First-principles data

Mo3WTe8 [Pm, no. 6], under biaxial strain of +3% in the (001) plane, other dimensions fixed
functional: DFT-r2SCAN
computed electronic band gap: 0.00 eV

Ti3SiO8 [Cmmm, no. 65]
functional: DFT-HSE06
computed electronic band gap: 3.16 eV

InTlS2-II [R-3m, no. 166], +6.75% [0001]/[11-20] shear strain
functional: DFT-PBEsol
computed electronic band gap: 0.27 eV
expt.: unstrained InTlS2 (layered, C2/c): band gap = 2.28 eV (fundamental absorption edge)

quartz-type BPO4
functional: PBE0@PBE
computed electronic band gap: 10.30 eV

BaSi6N8 [Imm2, no. 44], under biaxial strain of +1% in the (100) plane, other dimensions fixed
functional: DFT-r2SCAN
computed electronic band gap: 3.75 eV

CuPt-ordered AlInP2 [R3m, no. 160]
functional: PW91
computed electronic band gap: 1.38 eV
expt.: Al0.5In0.5P (alloy, F-43m): smallest direct gap = 2.69 eV (film, 5 K)

HfGeO4 [P321, no. 150], at 0.5 GPa
functional: HSE06@PBE
computed electronic band gap: 5.78 eV

Zr3HfO8 [Pmm2, no. 25], (001) plane strained biaxially by +1%
functional: vdW-DF-cx
computed electronic band gap: 3.83 eV

MoSSe [P-6m2, no. 187]
functional: HSE06@PBE
computed electronic band gap: 1.18 eV
expt.: MoSSe (P3m1): band gap = 1.96 eV (film, 1 layer, 13 K, scanning tunnelling spectroscopy)

GeCrTe3 [R-3], +1% biaxial strain in the (0001) plane
functional: PBE+D3(BJ)
computed electronic band gap: 0.00 eV
expt.: unstrained GeCrTe3 (R-3): band gap = 0.6 eV (indirect, approximate)

AlInMgO4 [Imma, no. 74], +2% [001] uniaxial strain, lateral dimensions fixed
functional: HSE06@PBE
computed electronic band gap: 4.18 eV

Ti5ZrN6 [C2/m, no. 12]
functional: DFT-r2SCAN
computed electronic band gap: 0.00 eV

SnSi7 [P3m1, no. 156], (0001) plane strained biaxially by +2%
functional: DFT (LDA)
computed electronic band gap: 0.00 eV

AuPt [P-6m2, no. 187], under uniaxial strain of +0.5% in the [0001] direction
functional: DFT-r2SCAN
computed electronic band gap: 0.00 eV
expt.: unstrained Au0.5Pt0.5 (alloy): band gap = 0 eV (metallic, no gap)

BCT-ZnO
functional: DFT-r2SCAN
computed electronic band gap: 1.14 eV
expt.: ZnO (P63mc): band gap = 3.2 eV (bulk)

Sn3ZrSe8 [P-3m1, no. 164], (0001) plane strained biaxially by +0.75%
functional: DFT-r2SCAN
computed electronic band gap: 0.54 eV

MoW3S4Se4 [Cm, no. 8], (100) plane strained biaxially by -1.6%
functional: PBE0@PBE
computed electronic band gap: 2.00 eV

L12-ordered PtFe3, at 3 GPa
functional: DFT-r2SCAN
computed electronic band gap: 0.00 eV

MoS2, sheet, +0.5% uniaxial strain in its plane, at right angles to a shortest lattice vector
functional: DFT-PBE
computed electronic band gap: 1.63 eV

GaAl2P3 [P3m1]
functional: LDA (VWN)
computed electronic band gap: 1.43 eV

Y3C2I [P-3m1, no. 164]
functional: HSE06@PBE
remark: doubtful: the step to a band edge, which was taken from another method's bands, may not hold here
computed electronic band gap: 1.10 eV

Re3MoS4Te4 [R3m, no. 160]
functional: DFT (LDA)
computed electronic band gap: 0.00 eV

NiTi2 [Fd-3m, no. 227]
functional: AM05
computed electronic band gap: 0.00 eV

Y3AlO6 [R3]
functional: HSE06@PBE
computed electronic band gap: 6.42 eV